Computed values

Within PET-OMAD-S (machine-learned potential), ordered Hf0.4Ti0.6N (space group No. 166) (uniaxial ε_[0001] = +2%, ε⊥ = 0) is found to have an energy relative to the unstrained cell of 5.216 meV/atom and a uniaxial stress, positive in tension of 8.132 GPa.
Within MACE-MPA-0 (machine-learned potential), Ga3V3N8 (space group P-6) (-0.8% uniaxial strain along [11-20]) is found to have an energy relative to the unstrained cell of 0.137 meV/atom and a uniaxial stress, positive in tension of -0.417 GPa.
Within PBEsol, Co9Mo (space group No. 187) is found to have a density of states within about 0.2 eV of the Fermi level of 0.938 states/eV per atom, a spin polarisation near the Fermi level of -41.04 % and a largest spin moment on one atom of 1.665 μB.
Within HSEsol, NiSiTi (space group No. 216) (+1.6% uniaxial strain parallel to [111]) is found to have a computed band gap of 0.95 eV.
Within PBE, Be2ClGaN2 (space group No. 187) (remark: doubtful) is found to have a static dielectric constant of 35.1.
Al3Ni2Y (space group No. 191) was studied in MS2 (remark: doubtful: it includes the strain energy of another functional's geometry), where its formation energy equals -0.64 eV per atom.
Within MACE-MPA-0 (machine-learned potential), SnSi4C (space group P3m1) (-0.8% biaxial strain in the (0001) plane) (remark: doubtful: it relaxed to a cell whose proportions differ from the given one's by over 8%) is found to have a volume of 18.3 Å³ per atom.
Within PBEsol, ZrNiAl (space group P-62m) is found to have a lattice constant a of 6.814 Å, a lattice constant c of 3.487 Å, a density of 6.285 g/cm³, a mean distance to the nearest neighbour of 2.560 Å, a shortest distance from Ni to its first shell of neighbours of 2.431 Å and a longest distance from Ni to its first shell of neighbours of 2.699 Å. In the lab, ZrNiAl (P-62m) shows a = 6.915 Å (X-ray diffraction).
Within PET-OMat-S (machine-learned potential), stannite Cu2MnS4Sn (space group No. 121) (+1.5% isotropic strain within the (100) plane) is found to have an energy relative to the unstrained cell of 1.780 meV/atom and a mean in-plane stress, positive in tension of 0.922 GPa.
delafossite CuO2Rh (+2.4% isotropic strain within the (0001) plane) was studied in PET-OMAD-S (machine-learned potential), where its lowest optical phonon at the zone centre (negative if imaginary) equals 123.8 cm⁻¹.
Within PBEsol, Sr3LaTaAl3O12 (space group Amm2) is found to have a density of states within about 0.4 eV of the Fermi level of 0.252 states/eV per atom.
AlIn5N6 (space group No. 157) was studied in PBE, where its volume equals 15.0 Å³ per atom.
Within PBE, O8SiTiZr2 (space group No. 35) is found to have a lowest optical phonon at the zone centre (negative if imaginary) of -75.12 cm⁻¹, a mean electronic relative permittivity of 5.464 and a long-wavelength refractive index (mean over directions) of 2.337.
CaCl4Cs2 (space group No. 139) was studied in PBEsol, where its computed band gap equals 5.14 eV.
CCr3Hf2N4 (space group No. 166) was studied in SevenNet-l3i5 (machine-learned potential), where its bulk modulus equals 285 GPa.
Within PBE, SnGe7 (space group Pmm2) (remark: doubtful) is found to have a density of states within about 0.2 eV of the Fermi level of 0.045 states/eV per atom.